tetragonal RuIn₃ (P4₂/mnm), uniaxial strain ε = -2.4% along [100] / HSE06 / lattice constant c 7.352 Å / density 8.360 g/cm³ / mean distance to the nearest neighbour 2.647 Å / shortest distance from In to its first shell of neighbours 2.607 Å / longest distance from In to its first shell of neighbours 2.808 Å / mean transverse strain 0.828 % [measured: unstrained RuIn3 (P42/mnm): a = 7.003, c = 7.247 Å (diffraction)]
tetragonal Mn₂Al (I4/mmm), +1% equibiaxial strain in (110) / WC / theoretical band gap 0.00 eV
orthorhombic VCu₅ (Cmmm) / PET-OMat-S (machine-learned potential) (remark: without LO-TO splitting) / highest zone-center phonon 250 cm-1
Co3Ni4 (I4/mmm), +2.4% uniaxial strain along [001], other dimensions held / MEAM (force field) / energy relative to the unstrained cell 5.331 meV/atom / uniaxial stress, positive in tension 6.348 GPa